Calculated properties

## VZn3O5 [#5]
r2SCAN+U results
remark: the magnetic order is undecided
max. atomic moment: 0.81 μ_B
magnetisation μ0M: 0.12 T
magnetic energy difference ΔE = E_other − EFM (lowest-energy other order): 0.0 meV per magnetic atom

## YScFe2Si2 [P4/nmm]
r2SCAN meta-GGA results
max. atomic moment: 2.62 μ_B
magnetisation μ0M: 0.00 T
absolute DOS spin polarization at EF: 0.00 %
magnetic energy difference ΔE = E_other − EFM (lowest-energy other order): -7 meV per magnetic atom

## Ti3Cr3GaGe2 [Pnma]
r2SCAN meta-GGA results
max. atomic moment: 2.66 μ_B
magnetisation μ0M: 0.00 T
absolute DOS spin polarization at EF: 0.00 %
magnetic energy difference ΔE = E_other − EFM (lowest-energy other order): -251 meV per magnetic atom

## molybdenum(V) sulfide [#166]
r2SCAN+rVV10 results
remark: the magnetic order is undecided
max. atomic moment: 0.15 μ_B
magnetisation μ0M: 0.02 T
absolute DOS spin polarization at EF: 40 %
magnetic energy difference ΔE = E_other − EFM (lowest-energy other order): 4 meV per magnetic atom

## GaFeGe2 [#166]
r2SCAN meta-GGA results
remark: the magnetic order is undecided
max. atomic moment: 2.72 μ_B
magnetisation μ0M: 0.38 T
absolute DOS spin polarization at EF: 14 %
magnetic energy difference ΔE = E_other − EFM (lowest-energy other order): 1 meV per magnetic atom

## MoV2Sr3Ge3 [#11]
r2SCAN meta-GGA results
max. atomic moment: 1.29 μ_B
magnetisation μ0M: 0.00 T
absolute DOS spin polarization at EF: 0.00 %

## Mg4Co8Si16O39CNF9 [#1]
r2SCAN+U+rVV10 results
remark: the magnetic order is undecided
max. atomic moment: 2.63 μ_B
magnetisation μ0M: 0.26 T
magnetic energy difference ΔE = E_other − EFM (lowest-energy other order): 0.0 meV per magnetic atom

## aeschynite-type WCrDyO6
r2SCAN+U results
remark: 4f moments left out
max. atomic moment: 2.38 μ_B
magnetisation μ0M: 0.00 T
magnetic energy difference ΔE = E_other − EFM (lowest-energy other order): -3 meV per magnetic atom

## LiCuZnMn3O8 [P213]
r2SCAN+U results
max. atomic moment: 2.74 μ_B
magnetisation μ0M: 0.76 T
magnetic energy difference ΔE = E_other − EFM (lowest-energy other order): 11 meV per magnetic atom

## Ru4Si5O20 [C2]
r2SCAN+rVV10 results
max. atomic moment: 1.10 μ_B
magnetisation μ0M: 0.00 T

## TcMn2O6 [#162]
HSE06 hybrid DFT results
max. atomic moment: 2.53 μ_B
magnetisation μ0M: 0.00 T
magnetic energy difference ΔE = E_other − EFM (lowest-energy other order): -43 meV per magnetic atom

## Pt2Co6C [#225]
r2SCAN meta-GGA results
max. atomic moment: 1.66 μ_B
magnetisation μ0M: 1.18 T
absolute DOS spin polarization at EF: 54 %
magnetic energy difference ΔE = E_other − EFM (lowest-energy other order): 42 meV per magnetic atom

## CoSbO6P [#14]
r2SCAN+U+rVV10 results
remark: the magnetic order is undecided
max. atomic moment: 2.56 μ_B
magnetisation μ0M: 0.34 T
magnetic energy difference ΔE = E_other − EFM (lowest-energy other order): -1 meV per magnetic atom

## Ge2TaSe4 [P3m1]
r2SCAN+rVV10 results
max. atomic moment: 0.31 μ_B
magnetisation μ0M: 0.00 T
absolute DOS spin polarization at EF: 0.00 %
magnetic energy difference ΔE = E_other − EFM (lowest-energy other order): -16 meV per magnetic atom

## Ni2Bi2S5 [#12]
r2SCAN meta-GGA results
max. atomic moment: 1.36 μ_B
magnetisation μ0M: 0.00 T

## Mn8Mo9Nb3C4 [#155]
r2SCAN meta-GGA results
max. atomic moment: 3.49 μ_B
magnetisation μ0M: 0.00 T
absolute DOS spin polarization at EF: 0.00 %
magnetic energy difference ΔE = E_other − EFM (lowest-energy other order): -149 meV per magnetic atom

## FeCsO2 [#227]
HSE06 hybrid DFT results
max. atomic moment: 3.69 μ_B
magnetisation μ0M: 0.00 T
magnetic energy difference ΔE = E_other − EFM (lowest-energy other order): -377.3 meV per magnetic atom
experimental value: FeCsO2 (Pbca): ordered moment 3.9 μB (for Fe, neutron powder diffraction)

## SnCoBi2O6 [#14]
r2SCAN+U+rVV10 results
max. atomic moment: 2.58 μ_B
magnetic energy difference ΔE = E_other − EFM (lowest-energy other order): -43 meV per magnetic atom

## MnRu3Si4 [R3]
r2SCAN meta-GGA results
max. atomic moment: 3.13 μ_B
magnetisation μ0M: 0.41 T
absolute DOS spin polarization at EF: 37 %
magnetic energy difference ΔE = E_other − EFM (lowest-energy other order): 30 meV per magnetic atom

## WMn2CdO6 [#146]
r2SCAN+U+rVV10 results
max. atomic moment: 4.13 μ_B
magnetisation μ0M: 0.00 T
magnetic energy difference ΔE = E_other − EFM (lowest-energy other order): -25.8 meV per magnetic atom

## Cd2La [#191]
r2SCAN meta-GGA results
remark: the magnetic order is undecided
max. atomic moment: 0.12 μ_B
magnetisation μ0M: 0.00 T
absolute DOS spin polarization at EF: 0.00 %
magnetic energy difference ΔE = E_other − EFM (lowest-energy other order): -3 meV per magnetic atom

## antiperovskite Co3SnC [Pm-3m]
DFT (PBEsol) results
max. atomic moment: 0.47 μ_B
magnetisation μ0M: 0.31 T
absolute DOS spin polarization at EF: 19 %
magnetic energy difference ΔE = E_other − EFM (lowest-energy other order): 11 meV per magnetic atom

## V3CrO8 [#2]
r2SCAN+U results
max. atomic moment: 2.35 μ_B
magnetisation μ0M: 0.43 T
magnetic energy difference ΔE = E_other − EFM (lowest-energy other order): 8 meV per magnetic atom

## Li8Mn3Si4O15 [Cmc21]
r2SCAN+U results
max. atomic moment: 3.87 μ_B
magnetisation μ0M: 0.00 T
magnetic energy difference ΔE = E_other − EFM (lowest-energy other order): -175.5 meV per magnetic atom

## VMg3O4 [#221]
r2SCAN meta-GGA results
max. atomic moment: 2.15 μ_B
magnetisation μ0M: 0.00 T
magnetic energy difference ΔE = E_other − EFM (lowest-energy other order): -137 meV per magnetic atom

## PtNi2CuO5 [#12]
r2SCAN+U results
max. atomic moment: 1.67 μ_B
magnetisation μ0M: 0.00 T
magnetic energy difference ΔE = E_other − EFM (lowest-energy other order): -92 meV per magnetic atom

## Fe2SBr2 [C2/m]
r2SCAN meta-GGA results
max. atomic moment: 3.39 μ_B
magnetisation μ0M: 0.00 T
magnetic energy difference ΔE = E_other − EFM (lowest-energy other order): -126 meV per magnetic atom

## RuNaO3 [#74]
r2SCAN meta-GGA results
max. atomic moment: 1.29 μ_B
magnetisation μ0M: 0.00 T
magnetic energy difference ΔE = E_other − EFM (lowest-energy other order): -154 meV per magnetic atom

## SrNi2O4 [P21/m]
r2SCAN+U results
max. atomic moment: 1.65 μ_B
magnetisation μ0M: 0.00 T
magnetic energy difference ΔE = E_other − EFM (lowest-energy other order): -2 meV per magnetic atom

## Fe2CoGa5 [P4/mmm]
r2SCAN meta-GGA results
max. atomic moment: 2.31 μ_B
magnetisation μ0M: 0.33 T
absolute DOS spin polarization at EF: 39 %
magnetic energy difference ΔE = E_other − EFM (lowest-energy other order): -6 meV per magnetic atom

## Y7B3 [#47]
r2SCAN meta-GGA results
max. atomic moment: 0.24 μ_B
magnetisation μ0M: 0.00 T
absolute DOS spin polarization at EF: 2 %

## TcOsMnLiO6 [#5]
r2SCAN+U results
max. atomic moment: 4.14 μ_B
magnetisation μ0M: 0.56 T
magnetic energy difference ΔE = E_other − EFM (lowest-energy other order): 4 meV per magnetic atom